Calculated properties

Experiment gives Ba2LaRuO6 (P-1) an ordered moment of 1.96 μB (powder, for Ru, neutron diffraction). Ba2LaRuO6 (R-3, #148) was studied in revTPSS, where its largest on-site spin moment equals 0.672 μB.

Within HSE06, Mo3Ag (Cmmm, #65) (remark: doubtful: it includes the strain energy of another functional's geometry) is found to have an enthalpy of formation of 0.31 eV atom⁻¹.

Within r2SCAN, the (010) TaIr2 surface (Cmmm, #65) (12.0 Å film) is found to have a vacuum work function of 5.08 eV.

A neutral Ga vacancy (V_Ga) (site 2 of 2) in ordered In0.625Ga0.375Te (I4/mmm, #139) (32-atom cell) was studied in PBEsol, where its D(E) averaged from about 0.4 eV below to about 0.4 eV above E_F equals 0.371 states/eV per atom.

Within PET-MAD-S 1.6 (machine-learned potential), LiSiGeAs3 (Cc) is found to have an isotropic aggregate V_S of 2.549 km s⁻¹ and a Debye characteristic temperature from elastic data of 299.9 K.

Within HSE06, RuSbAs (P2_1/c, #14) is found to have an electron effective mass of 0.61 m_0.

Within mBEEF, a neutral Pt vacancy (4-fold site) in Y2MnPt3Si4 (P-4m2) (30-atom cell) is found to have a D(E) averaged from about 0.4 eV below to about 0.4 eV above E_F of 0.395 states/eV per atom, a spin polarization P close to the Fermi level of -0.67 %, a net μ_spin per cell of 10.27 μB and a largest on-site spin moment of 3.514 μB.

Within PBEsol, a neutral Pt vacancy in HfFe4Pt (F-43m) (24-atom cell) is found to have a D(E) averaged from about 0.4 eV below to about 0.4 eV above E_F of 1.071 states/eV per atom, a spin polarization P close to the Fermi level of -19.57 % and a largest on-site spin moment of 1.978 μB.

W2IrRh3Al2 (I4mm, #107) was studied in RPA@r²SCAN, where its energy of mixing ΔE_mix (reference states: WRh2Al and WIr2Al, both in space group P4/mmm) equals -12.47 meV per atom.

the (100) Rb2AgAuH6 surface (I4/mmm, #139) (8.7 Å film) was studied in WC (remark: doubtful: it includes the strain energy of another functional's geometry), where its γ_surf equals 0.17 J/m2.

Within r2SCAN, a neutral Mo-on-Hg antisite in HgMoO4 (C2/c) (24-atom cell) (remark: doubtful: the moment doesn't fit the electron count, so bands are partly filled on this k-mesh) is found to have a net μ_spin per cell of 2.634 μB and a largest on-site spin moment of 2.265 μB.

The (100) surface of Sr6Zn5Al (Cmmm) (8.1 Å film) was studied in r²SCAN+D3(BJ)-ATM, where its γ_surf equals 0.71 J/m2.